Computed values

At the M06-SX level, Ca₂Zn₃Se₄Te in R3m shows a calculated VBM–CBM gap of 1.48 eV.
At the r2SCAN+D3(BJ) level, Ti4AsPS4 in P2/m shows an atomic volume of 17.9 Å^3/atom.
At the DFT (PBEsol) level, Ag₂ZnSiSe₄ in Pc shows a CBM effective mass of 0.10 m_e.
At the hybrid DFT (HSE06) level, MoAl in Fd3̄m shows an atomic volume of 14.7 Å^3/atom.
According to hybrid DFT (HSE06), HgSiS in Pmn2₁ (remark: doubtful: it relaxed to a cell whose proportions differ from the given one's by over 8%) has a heat of formation of -0.03 eV/atom.
At the DFT (PBEsol) level, Mg₂Zn₃S₃Te₂ in R3m shows a C33 of 105.1 GPa, a C44 of 14.99 GPa, a polycrystalline Poisson's ratio ν (Hill average) of 0.334, an aggregate compressional wave velocity V_P of 4.458 km/s, a polycrystalline transverse sound velocity of 2.227 km/s and a θ_D^el of 257.6 K.
At the DFT (PBEsol) level, InGa₄P₂Sb₃ in R3m shows a near-Fermi-level density of states (DOS, window half-width ≈ 0.2 eV) of 0.034 states/eV per atom.
At the PET-MAD-S 1.6 (machine-learned potential) level, MgY₂Ag in P4/mmm shows a heat of formation of -0.22 eV/atom.
At the DFT (r2SCAN) level, Zr6PtSb2 in P-62m (+1.2% biaxial strain in the (11-20) plane) shows a lowest q = 0 optical phonon frequency ν_opt (minus sign if imaginary) of 93.61 cm^-1.
At the HISS level, Nb6Mo4CoRu in I4/mmm shows a calculated VBM–CBM gap of 0.00 eV.
According to hybrid DFT (HSE06), BeNaAgSiSe₄ in I4̄ (-0.8% [110] uniaxial strain) has a calculated VBM–CBM gap of 2.62 eV.
At the DFT (PBEsol) level, SrSc2HfO6 in R3 shows a heat of formation of -3.46 eV/atom.
According to DFT (r2SCAN), InBiTe₂ in R3̄m has a lowest q = 0 optical phonon frequency ν_opt (minus sign if imaginary) of 37.00 cm^-1.
According to SevenNet-0 (machine-learned potential), Sc₆Pd₃Li₂Ag in Immm has a heat of formation of -0.54 eV/atom.
According to PET-MAD-S 1.6+D3(BJ) (machine-learned potential), GeSiCSn in Cc (at 5 GPa) has an atomic volume of 16.9 Å^3/atom.
At the DFT (PBEsol) level, CuNb2Sb3 in P-4m2 (-0.75% uniaxial strain along [001]) shows a calculated VBM–CBM gap of 0.00 eV.
At the DFT (PBEsol) level, BaSrCaFeO₅ in Imm2 (pressure: 2 GPa) (remark: doubtful) shows a total magnetic moment per atom of 0.31 μ_B/atom.
At the hybrid DFT (HSE06) level, Ti₆Sn₂O in Fm3̄m shows a calculated VBM–CBM gap of 0.00 eV.
At the r2SCAN+rVV10 level, Pb₄O₂F₂IBr in Cmm2 shows a heat of formation of -1.73 eV/atom.
At the DFT (PBEsol) level, MgCuZn₂ in I4̄m2 shows a ρ of 6.375 g/cm³, a mean nearest-neighbour (NN) spacing of 2.666 Å, a cell parameter a of 4.057 Å, a length of lattice vector c of 6.920 Å and an average of the 12 shortest interatomic distances from the Cu site of 2.734 Å.
According to DFT (PBEsol), TiPdGe in P6̄2m has a near-Fermi-level density of states (DOS, window half-width ≈ 0.2 eV) of 0.540 states/eV per atom.
According to rVV10, SnGe₂Sb₂Te₆ in R3m (pressure: 2 GPa) (remark: without LO-TO splitting) has a highest phonon wavenumber at q = 0 (without LO–TO splitting) of 177 cm^-1.
At the DFT (PBEsol) level, TiGaB in P6̄m2 (+0.5% (0001) biaxial strain) shows a lowest q = 0 optical phonon frequency ν_opt (minus sign if imaginary) of 127.8 cm^-1.
As measured, unstrained VPt3 (Pm-3m) has a saturation moment per atom of 0.025 μB (4.2 K, high-field magnetization to 150 kOe). At the DFT (r2SCAN) level, L12 VPt₃ (+2% [111] uniaxial strain) (remark: doubtful) shows a total magnetic moment per atom of 0.33 μ_B/atom.